DFT results

When intermetallic Nb$_3$Ta$_3$PtAl [R3] (+2.25% equibiaxial strain in (0001)) is calculated with DFT-r2SCAN, the lattice constant a is 7.482 Å, the lattice constant c is 8.763 Å, the density is 12.24 g/cm³, the mean distance to the nearest neighbour is 2.664 Å, the shortest distance from Pt to its first shell of neighbours is 2.869 Å and the longest distance from Pt to its first shell of neighbours is 2.944 Å.
When a 2D sheet of SnSTe (+1% in-plane biaxial strain) is calculated with DFT (LDA), the density of states within about 0.2 eV of the Fermi level is 0.257 states/eV per atom.
We ran PET-OMat-S (machine-learned potential) on TaC (tantalum carbide) [P6$_3$/mmc] (starting prototype: NiAs) and found that its volume is 11.8 Å³/atom. Measurements on TaC (Fm-3m) find a volume of 11.04 Å³/atom (diffraction).
When Y$_2$O$_3$ (yttrium oxide) [R-3c] (+1.5% biaxial strain parallel to (0001), zero out-of-plane strain) is calculated with HSE06@PBE, the computed smallest direct gap is 5.946 eV. In experiments on unstrained Y2O3 (cubic, Ia-3), the band gap is 5.6 eV.
We ran DFT-PBEsol on HfSnO$_4$ (hafnium tin oxide) [P-42$_1$m] and found that its static dielectric constant is 18.2.
When β-Ge$_3$N$_4$ [P6$_3$/m] (starting from the P63 structure) is calculated with DFT-PBE, the energy relative to the P63/m structure is 0.00 meV/atom.
When intermetallic CdZn$_2$Sn [F-43m] is calculated with DFT-PBEsol, the volume is 19.8 Å³/atom.
We ran DFT-PBEsol on MgAlCH [P4/mmm] (uniaxially strained by -1.5% along [110]) and found that its mean transverse strain is 0.479 %.
When TaNbO$_5$ (tantalum niobium oxide) [Pm] is calculated with HSE06@PBE, the computed smallest direct gap is 4.273 eV.
When NaSnVO4 [Pmc21] is calculated with PBE+U, the largest spin moment on one atom is 1.880 μB.
When ZrSnS$_4$ (zirconium tin sulfide) [P2/m] (uniaxially strained by +2% along [001]) is calculated with PBE+D3(BJ), the longest distance from S to its first shell of neighbours is 2.660 Å and the mean transverse strain is -0.519 %.
We ran DFT-PBEsol on InBAs$_2$ [P-4m2] and found that its density is 5.696 g/cm³, its mean distance to the nearest neighbour is 2.272 Å, its lattice constant a is 3.736 Å, its lattice constant c is 5.755 Å and its mean distance from the As site to its 2 nearest neighbours is 2.172 Å.